DFT results

MACE-MPA-0 (machine-learned potential) predicts that orthorhombic Mn₂Ni₅ (Immm) has a bulk modulus B0 of 150 GPa.
PBEsol gives tetragonal Fe₄AsP (P4mm) (-2.4% equibiaxial strain in (001)) (remark: doubtful) a strain energy per atom of 11.72 meV per atom.
PBEsol predicts that AgIn (Pm-3m) (remark: doubtful: it includes the strain energy of another functional's geometry) has an E_f of 0.1 eV atom⁻¹.
PW91 gives Cd (Fm-3m) a N(E) within ~0.2 eV of EF of 0.374 states/eV per atom.
PBEsol gives monoclinic Ga₂AlN₃ (Cm) a volume per atom of 11 Å3/atom.
PET-OMat-S (machine-learned potential) gives orthorhombic Ba₄CaZr₅O₁₅ (Cmmm) (uniaxial strain ε = -1% along [001]) a strain energy per atom of 1.252 meV per atom and a uniaxial stress σ (positive in tension) of -2.699 GPa.
r2SCAN+rVV10 predicts that Sr3HfTi2O9 (P4/mmm) (+2.4% uniaxial strain along [001]) has an electron band mass of 0.67 m0.
revTPSS predicts that cubic perovskite PbSnO3 (Pm-3m) has a volume per atom of 14 Å3/atom. Measurements on PbSnO3 (Fd-3m) find a volume of 15.39 Å³/atom (diffraction).